We ran LDA on BaCaSn (Pnma) and found that its V/N is 35.2 Å³/atom.
When D019 Mn3Ge (ε_biax = -2.4% in the (11-20) plane) is calculated with r2SCAN, the V/N is 13.6 Å³/atom.
We ran r2SCAN on LaGaAl3 (Fmm2) and found that its V/N is 20.7 Å³/atom.
When MgZrN2 (R-3m) is calculated with HSE06, the V/N is 11.4 Å³/atom.
We ran SCAN+rVV10 on ZrHf2S2Se4 (P3m1) and found that its V/N is 24.3 Å³/atom.
We ran TPSS on molybdenum mononitride (MoN) (P63/mmc) (under an applied pressure of 1.5 GPa) and found that its V/N is 10.1 Å³/atom. When MoN (P63mc) at ambient pressure is measured, the volume is 10.01 Å³/atom (diffraction).
We ran HISS on C11b Cr2Al (ε_biax = -0.8% in the (110) plane) and found that its V/N is 11.9 Å³/atom.
When Cs2CoS2F (P-3m1) (uniaxial [0001] strain of +2.25%) is calculated with HSE06, the V/N is 22.4 Å³/atom.
When MnBeGeSiAs4 (I-4) is calculated with BEEF-vdW, the V/N is 22.0 Å³/atom.
We ran PET-OMAD-S+D3(BJ) (machine-learned potential) on CaZn2PCl3 (Pm) and found that its V/N is 22.8 Å³/atom.
When Mg2Pb2SnS5 (R3m) (under an applied pressure of 2 GPa) is calculated with SOGGA, the V/N is 21.2 Å³/atom.
We ran CHGNet 0.3.0 (machine-learned potential) on iron monosilicide (FeSi) (Pm-3m) and found that its V/N is 10.5 Å³/atom.